Calculated properties

RPA@r2SCAN gives CuLaO$_{3}$ (Pm$\bar{3}$m) an energy of formation of -2.1 eV per atom.
DFT-HSE06 predicts that Zn3PdGa2Al3 (P-62m) (remark: doubtful: the cell is unstable against strain in DFT) has an elastic constant C11 of 137.6 GPa, an elastic constant C12 of 71.52 GPa, an elastic constant C13 of 69.31 GPa, an elastic constant C33 of 75.92 GPa and an elastic constant C44 of -23.75 GPa.
DFT-PBEsol gives ZrPd2Cu (I4/mmm) (-4.5% biaxial strain in the (110) plane) a volume of 14 Å³ per atom.
DFT-r2SCAN predicts that γ-TiCu (P4/nmm) has a volume of 14 Å³ per atom. In experiments on it, the volume is 14.22 Å³/atom (diffraction).
WC gives ordered Ge$_{0.8}$Si$_{0.2}$C (Cm) a density of states within about 0.2 eV of the Fermi level of 0.119 states/eV per atom.
DFT-PBEsol predicts that ZrVCu2Sn4 (P4mm) (on the lattice of ZrVCu2Ge4) has a bulk modulus of 268 GPa.
r2SCAN+D4 gives C8H26Al2N4 (P-1) (at 4.5 GPa) a mean electron mass of 1.34 electron masses.
DFT-r2SCAN gives ordered Zn$_{0.5}$Cd$_{0.5}$S$_{0.25}$Se$_{0.5}$Te$_{0.25}$ (Amm2) an energy of formation of -0.7 eV per atom.